First-principles data

[LDA] In5NP4 (R3m): theoretical band gap Eg = 0.00 eV
[HISS] boron nitride (F-43m), uniaxially strained by +1.2% along [001]: volume per atom = 5.8 Å³/atom; vs experimental value: unstrained BN (F-43m): volume = 5.91 Å³/atom (diffraction)
[MACE-MPA-0 (machine-learned potential)] VTl2F6 (Fm-3m), uniaxially strained by -0.8% along [111]: E(ε) − E(0) = 0.069 meV atom⁻¹, uniaxial stress σ (positive in tension) = -0.144 GPa
[PBEsol] InAl2N3 (Imm2), +3.6% biaxial strain in the (001) plane: theoretical Eg^dir = 1.775 eV
[HSE06] Ag2K3CsAs2 (Pm): G_Hill = 8.75 GPa, Hill Young's modulus EH = 22.84 GPa, highest Γ-point phonon frequency of the simulation cell = 216.6 1/cm, formation energy referenced to the Cmcm phases of Cs2AgAs and K2AgAs = 15.53 meV atom⁻¹, νH = 0.306, vL (polycrystal) = 2.819 km s⁻¹
[r²SCAN] AlIn4P5 (Imm2): volume per atom = 24.6 Å³/atom
[r²SCAN] MgPtRhHf (I-4m2): heat of formation = -0.97 eV per atom
[r²SCAN] KLi2NaI4 (I-42m): heat of formation = -1.54 eV per atom
[vdW-DF-cx] BaIrCoB2 (I-4m2): near-Fermi-level density of states (DOS, window half-width ≈ 0.4 eV) = 0.383 states/eV per atom
[r²SCAN] TiVB2 (Amm2), under 10 GPa pressure (remark: without LO-TO splitting): highest phonon wavenumber at q = 0 (without LO–TO splitting) = 822 1/cm
[HSE06] V2CO (I4_1/amd), at the lattice parameters of Ti2CO: theoretical band gap Eg = 0.00 eV
[r²SCAN] SrAl2O4 (C2), -0.75% biaxial strain in the (010) plane: a-axis lattice constant = 8.907 Å, cell length b = 5.101 Å, c-axis length = 8.437 Å, calculated density = 3.569 g/cm³, mean distance to the closest neighbouring atom = 1.856 Å, shortest Sr–neighbor distance in the first coordination shell = 2.500 Å